formula & symmetry & system & expt. & functional & remark & result \\
\hline
double perovskite Ba2MgWO6 & - & - & - & r2SCAN0 & - & highest Γ-point phonon frequency including LO-TO splitting 850 cm⁻¹ \\
Y-211 (BaY2CuO5) & - & - & formation enthalpy = -2660 kJ/mol (orthorhombic Pnma, 298 K, dissolution calorimetry) & revPBE & - & E_f -2.53 eV per atom \\
MnGeAs2 & I-42d & - & - & vdW-DF2 & in its own antiferromagnetic order & net spin moment 0.00 μB per atom \\
HgIn2S4 thiospinel & - & single point on the r2SCAN geometry & smallest direct gap = 1.75 eV (optical reflection) & LAK & - & computed minimum direct energy gap 1.62 eV \\
tiemannite (HgSe) & - & - & formation enthalpy = -43.3 kJ/mol & GGA-PBEsol & - & E_f -0.21 eV per atom \\
CeRu4P12 & Im-3 & - & - & r2SCAN+D3 & in its own antiferromagnetic order & net spin moment 0.00 μB per atom \\
TbMnO3 & Pnma & - & - & revTPSS & - & E_f -2.72 eV per atom \\
Ba3V4O13 & C2/c & - & - & DFT-LDA & - & computed minimum direct energy gap 3.09 eV \\
NbSe3 & P21/m & - & - & r2SCAN0 & - & a-axis lattice constant 10.299 angstrom; b lattice parameter 3.490 angstrom; unit-cell edge length c 15.827 angstrom; lattice angle β 109.32 deg \\
cubic NaClO3 & - & - & a = 6.55 Å (NaClO3 type) & HSE & - & a-axis lattice constant 6.621 angstrom \\
Cd4P2I3 & Pbca & geometry: r2SCAN-rVV10 & - & r2SCAN0 & - & computed energy gap 3.32 eV \\
K2Si4O9 & P63/m & - & a = 6.612, c = 9.51 Å (high-pressure phase K2SiSi3O9) & r2SCAN+D4 & - & a-axis lattice constant 6.591 angstrom; unit-cell edge length c 9.518 angstrom \\
matlockite-type SrClF & P4/nmm & - & a = 4.126, c = 6.958 Å & HSE06+D3 & - & a-axis lattice constant 4.079 angstrom; unit-cell edge length c 6.918 angstrom \\
CdTe & - & - & formation enthalpy = -92 kJ/mol, or -0.477 eV/atom (298 K) & HSE06, corrected for spin-orbit coupling & - & E_f -0.58 eV per atom \\
GaSb & - & - & band gap = 0.68 eV (300 K) & HSE06+D3 & - & computed energy gap 1.10 eV \\
BaNd2Ti3O10 & P21/m & - & - & r2SCAN0 & it relaxed far from the starting structure & a-axis lattice constant 7.652 angstrom; b lattice parameter 7.574 angstrom; unit-cell edge length c 14.407 angstrom; lattice angle β 97.54 deg \\
rhombohedral Sb2Te3 & - & - & a = 4.25, c = 30.4 Å (tellurantimony, tellurobismuthite type) & rVV10 & - & a-axis lattice constant 4.395 angstrom; unit-cell edge length c 30.809 angstrom \\
Cd4As2Br3 & Pa-3 & - & volume = 27.95 Å³/atom (150 K, diffraction) & revPBE & - & mean atomic volume 31.6 Å³ per atom \\
zinc-blende InAs & F-43m & - & zone-centre TO phonon = 220 cm⁻¹ (298 K, X-ray thermal diffuse scattering) & PET-OMat, harmonic, on a structure that the potential relaxed and DFT didn't & - & transverse optical phonon frequency at the Γ point 199 cm⁻¹ \\
Tl2SeO4 & Pnma & - & - & r²SCAN & - & C33 28.4 GPa; C44 6.0 GPa; C66 9.1 GPa \\
PdCrO2 delafossite & - & - & ordered moment = 2.2 μB (delafossite, single crystal, for Cr, 2 K, single-crystal neutron diffraction) & SCAN & - & spin contribution to the Cr magnetic moment 2.32 μB \\
Cs2HgSn3S8 & P212121 & - & volume = 30.25 Å³/atom (293 K, diffraction) & optB88-vdW & - & mean atomic volume 30.6 Å³ per atom \\
Ca12Al14O33 & I-4 & - & - & r2SCAN0 & the highest polar mode's & transverse optical phonon frequency at the Γ point 956 cm⁻¹ \\
CdP4 & P21/c & - & a = 5.27, b = 5.19, c = 7.66 Å (X-ray diffraction, on the paper's own axes) & optB88-vdW & - & a-axis lattice constant 5.309 angstrom; b lattice parameter 5.200 angstrom; unit-cell edge length c 7.716 angstrom; lattice angle β 99.51 deg \\